First-principles data

Q: What does PBEsol give for InGaS$_{3}$ (R32, No. 155)?
A: The calculated band gap is 0.39 eV.
As measured, InGaS3 (P61) has a band gap of 2.73 eV (imaging spectroscopic ellipsometry).

Task: estimate the PBE result for the (100) face of Ti$_{5}$C$_{2}$N$_{3}$ (C2/m, No. 12) (4.4 Å slab).
Answer: density of states within about 0.2 eV of the Fermi level 0.765 states/eV per atom